{"compound": "Ag2ZnPbO4", "space_group": "I-4", "method": "DFT-PBEsol", "lowest zone-center optical phonon frequency (negative if imaginary) [cm⁻¹]": 16.20}
{"compound": "TiSiO4", "space_group": "Pnc2", "method": "r2SCAN-L", "hole effective mass (harmonic mean over directions) [m_e]": 1.515}
{"compound": "HfV3P2", "space_group": "I4mm", "system": "-1.5% biaxial strain in the (110) plane", "method": "DFT-r2SCAN", "cell parameter a [angstrom]": 3.538, "c [angstrom]": 13.07, "calculated density [g/cc]": 7.983, "mean NN distance [angstrom]": 2.476, "shortest Hf–neighbor distance in the first coordination shell [angstrom]": 2.482, "longest Hf–neighbour distance in the first coordination sphere [angstrom]": 2.599}
{"compound": "Bi2TeS3", "space_group": "P1", "method": "DFT-PBEsol", "remark": "doubtful", "static k value": 41.3}
{"compound": "Ti3MoN2", "space_group": "Imm2", "method": "WC", "remark": "doubtful: the average over energy may be far from the value at the Fermi level itself, and can even change the other way", "DOS within ~0.2 eV of E_F [states/eV per atom]": 0.713}
{"compound": "cubic AlAs", "system": "+1.5% (110) biaxial strain", "method": "evGW0@r2SCAN", "calculated minimum direct energy gap [eV]": 2.988, "observed": "unstrained AlAs (F-43m): smallest direct gap 3.1 eV"}
{"compound": "LiScTe2", "space_group": "P-3m1", "method": "r2SCAN+D3(BJ)-ATM", "volume [Å³ per atom]": 25.4}
{"compound": "Ba2Cu2CoO2S2", "space_group": "I4/mmm", "system": "pressure: 12 GPa", "method": "DFT-PBEsol", "remark": "without LO-TO splitting", "maximum zone-center phonon frequency (no LO-TO splitting) [cm⁻¹]": 604}
{"compound": "WPtNi2", "space_group": "I-4m2", "method": "DFT-HSE06", "remark": "doubtful: it includes the strain energy of another functional's geometry", "formation energy [eV per atom]": -0.12}
{"compound": "CaGaH5", "space_group": "P21", "system": "+3% (001) biaxial strain", "method": "DFT-PBEsol", "remark": "without LO-TO splitting", "maximum zone-center phonon frequency (no LO-TO splitting) [cm⁻¹]": 1898}
{"compound": "LaVO4", "space_group": "Pban", "method": "DFT-r2SCAN", "volume [Å³ per atom]": 13.4, "observed": "LaVO4 (P21/c): volume 13.91 Å³/atom (diffraction)"}
{"compound": "D019 WCo3", "space_group": "P63/mmc", "system": "-1% biaxial strain in the (0001) plane", "method": "DFT-HSE06", "net spin moment [μ_B/atom]": 0.64}
{"compound": "ZnAl2GeN4", "space_group": "Pm", "method": "DFT-PBEsol", "calculated band gap E_g [eV]": 1.51}
{"compound": "scheelite-type ScVO4", "space_group": "I41/a", "system": "-1.5% biaxial strain in the (001) plane", "method": "DFT (LDA)", "calculated band gap E_g [eV]": 2.38, "observed": "unstrained ScVO4 (I41/amd): optical gap 3.49 eV (77 K, lowest band of the luminescence excitation spectrum)"}
{"compound": "Mg3Hf2Ru", "space_group": "P4/mmm", "method": "PET-OMat-S (machine-learned potential)", "B_0 [GPa]": 63}
{"compound": "Cs2HfCl2I4", "space_group": "C2/m", "method": "DFT-r2SCAN", "formation energy [eV per atom]": -1.84}
{"compound": "ZnAl2SnO6", "space_group": "R3", "method": "MACE-MPA-0 (machine-learned potential)", "B_0 [GPa]": 183}
{"compound": "HfTi4Mn", "space_group": "C2/m", "system": "(001) plane strained biaxially by -3.6%, remaining dimensions unchanged", "method": "MACE-MPA-0 (machine-learned potential)", "remark": "without LO-TO splitting", "maximum zone-center phonon frequency (no LO-TO splitting) [cm⁻¹]": 258}
{"compound": "Mg3HgTe4", "space_group": "P-43m", "method": "PET-OMat-S+D3(BJ) (machine-learned potential)", "remark": "without LO-TO splitting", "maximum zone-center phonon frequency (no LO-TO splitting) [cm⁻¹]": 269}
{"compound": "dolomite-type SrMgC2O6", "method": "DFT-PBEsol", "B_0 [GPa]": 86}
{"compound": "In4GaP4As", "space_group": "Imm2", "method": "SOGGA", "volume [Å³ per atom]": 24.5}
{"compound": "RePd2", "space_group": "Cmcm", "method": "DFT-r2SCAN", "volume [Å³ per atom]": 14.6}
{"compound": "RuCoNiAl3", "space_group": "P4mm", "system": "+1% (110) biaxial strain", "method": "rMS-RPBEl", "calculated band gap E_g [eV]": 0.00}
{"compound": "Zr2Ir3Cd2", "space_group": "R-3m", "system": "-2.4% uniaxial strain along [1-100]", "method": "HSEsol", "DOS within ~0.2 eV of E_F [states/eV per atom]": 0.398, "ΔE vs. the undeformed cell [meV/atom]": 6.371, "uniaxial stress (tension positive) [GPa]": -4.616}